First-principles data

r2SCAN+rVV10 predicts that Heusler MnCo$_{2}$Sb in Fm-3m, cubic (at p = 3 GPa) has a net magnetic moment of 1.50 μB/atom.

LDA gives Ba3Ti2S6 in I4/mmm a net magnetic moment of 0.00 μB/atom.

r2SCAN gives BiFe$_{2}$SbO$_{8}$ in Immm, orthorhombic (+2.4% [100] uniaxial strain, lateral dimensions fixed) a net magnetic moment of 0.00 μB/atom.

LDA gives Ni$_{7}$Ag in P4/mmm, tetragonal (lattice parameters set to AgCu$_{7}$ values) a net magnetic moment of 0.50 μB/atom.

AM05+SOC predicts that MgVO2 in C2/m has a net magnetic moment of 0.00 μB/atom.

r2SCAN gives Mn$_{2}$Ni$_{3}$Co in P3m1, trigonal a net magnetic moment of 1.76 μB/atom.

PBEsol+SOC gives PdNi$_{3}$ in Fmmm, orthorhombic a net magnetic moment of 0.57 μB/atom. In experiments on Ni0.75Pd0.25 (alloy, Fm-3m), the saturation moment per atom is 0.59 μB.

r2SCAN+SOC predicts that tetragonal rutile vanadium dioxide (at p = 2.5 GPa) has a net magnetic moment of 0.33 μB/atom.

SCAN+rVV10 gives vanadium disulfide in R3m, rhombohedral (uniaxially strained by -1.2% along [1-100]) a net magnetic moment of 0.33 μB/atom.

PBEsol predicts that TaTi$_{3}$O$_{7}$ in C222$_{1}$, orthorhombic has a net magnetic moment of 0.09 μB/atom.

PBEsol predicts that Hg$_{2}$Mn$_{2}$MgTe$_{5}$ in Imm2, orthorhombic (remark: not the ground state) has a net magnetic moment of 1.00 μB/atom.

PBEsol gives CrRh2Sn in I4/mmm (-1% uniaxial strain along [110]) a net magnetic moment of 0.00 μB/atom.